When La2Ru2Sn in C2/c, #15 is calculated with r2SCAN, the volume per atom is 23.8 Å3/atom. We ran HSE06+D3 on MgHgCdZnTe4 in I-4, #82 and found that its volume per atom is 31.5 Å3/atom. We ran r2SCAN on KLuO2 in R-3m, #166 and found that its volume per atom is 15.2 Å3/atom. We ran r2SCAN on CrTaO4 in Pbcn and found that its volume per atom is 10.6 Å3/atom. When MgSO4 in I-4, #82 is calculated with HSEsol, the volume per atom is 17.5 Å3/atom. Experimentally, MgSO4 (Pnma) has a volume of 11.30 Å³/atom (4 K, diffraction). We ran r2SCAN on CuAuGa2O4 in P-6m2, #187 and found that its volume per atom is 11.5 Å3/atom. We ran r2SCAN+rVV10 on Rb4Cd2WO2F10 in Pm, #6 and found that its volume per atom is 17.5 Å3/atom. When BaNiO2 in Pnma, #62 is calculated with r2SCAN+rVV10, the volume per atom is 15.3 Å3/atom. In experiments on BaNiO2 (Cmcm), the volume is 15.58 Å³/atom (diffraction). When Ru2TaSb in I4/mmm, #139 is calculated with PBEsol, the volume per atom is 15.8 Å3/atom. When TiWB2 in Amm2, #38 is calculated with r2SCAN, the volume per atom is 10.2 Å3/atom. When Ir3PtSn4 in R3, #146 is calculated with r2SCAN, the volume per atom is 17.9 Å3/atom. When Lu2MoO6 in C2/c, #15 is calculated with r2SCAN, the volume per atom is 12.2 Å3/atom. When Tm2O2(CN2) in P-3m1, #164 is calculated with r2SCAN+rVV10, the volume per atom is 13.1 Å3/atom. We ran r2SCAN on CaCoZr2O6 in R-3, #148 and found that its volume per atom is 12.6 Å3/atom. When ordered BeSe0.5S0.5 in Pmn21, #31 is calculated with HSE06, the volume per atom is 15.7 Å3/atom. We ran r2SCAN on NiRu2Os7Cu6Zn2H2 in P3m1, #156 (without spin polarization) and found that its volume per atom is 12.1 Å3/atom. When Ba3Cr4P4 in I4/mmm is calculated with r2SCAN+rVV10, the volume per atom is 24.3 Å3/atom. We ran r2SCAN+rVV10 on LuBi in P63/mmc, #194 and found that its volume per atom is 30.0 Å3/atom. When MgMn4N5 in R-3m, #166 is calculated with r2SCAN, the volume per atom is 9.2 Å3/atom. We ran r2SCAN on Ba16GdSc15O40 in Pm, #6 and found that its volume per atom is 16.0 Å3/atom. When V4Ni2Pt3 in Immm, #71 is calculated with r2SCAN, the volume per atom is 13.3 Å3/atom. We ran r2SCAN on IrAl3 in P63/mmc and found that its volume per atom is 15.2 Å3/atom. We ran HSE06 on ordered Mg0.2Cd0.8O in I-4, #82 and found that its volume per atom is 15.3 Å3/atom. We ran r2SCAN+U on Cu2AuV3O12 in C2/c, #15 and found that its volume per atom is 15.0 Å3/atom.